Simulation summary

MnP-type nickel monosilicide (space group Pnma, orthorhombic), [001] axis strained uniaxially by -1.2% by r2SCAN (remark: without LO-TO splitting) => maximum zone-center phonon frequency (no LO-TO splitting) 410 1/cm; vs experimental value: NiSi (Pnma): highest zone-centre phonon = 398 cm⁻¹ (film, Raman scattering at room temperature)
Ni8As6BiSb (space group Fmm2, orthorhombic), [001] axis strained uniaxially by +3% by SevenNet-l3i5 (machine-learned potential) => volume 15.7 Å³/atom
Heusler Co2MnGa (space group Fm-3m, cubic), [110] axis strained uniaxially by +4.5% by r2SCAN => mean density of states in a window of roughly ±0.2 eV centred on EF 0.659 states/eV per atom, average Fermi velocity 2.383 10⁵ m/s, spin polarisation of the electronic states near the Fermi level 13.26 %, highest spin magnetic moment among all atomic sites 3.031 Bohr magnetons; vs experimental value: unstrained Co2MnGa (L21, Fm-3m): ordered moment = 3 μB (for Mn)
zircon-type ScPO4 (space group I41/amd), -0.75% uniaxial strain along [110] by PBEsol (remark: doubtful) => direction-averaged hole mass mh (harmonic mean) 2.405 m₀
CrZn3As2Cl2 (space group Cmm2, orthorhombic), +6.75% shear deformation between [010] and [001] by PBEsol => mean density of states in a window of roughly ±0.2 eV centred on EF 0.248 states/eV per atom, spin polarisation of the electronic states near the Fermi level 82.94 %, highest spin magnetic moment among all atomic sites 3.297 Bohr magnetons, strain energy 7.283 meV atom⁻¹, shear stress 1.762 GPa
MgZn3O4 (space group P3m1, trigonal), +1% (0001) biaxial strain by rigid-ion Morse (force field) => volume 11.8 Å³/atom
PdGe (palladium monogermanide) (space group P6_3/mmc, hexagonal) by PBEsol => volume 19.8 Å³/atom; vs experimental value: PdGe (Pnma): volume = 15.75 Å³/atom (diffraction)
NbTa3Si4 (space group Pmm2) by rev-vdW-DF2 (remark: doubtful: it includes the strain energy of another functional's geometry) => ΔHf -0.25 eV atom⁻¹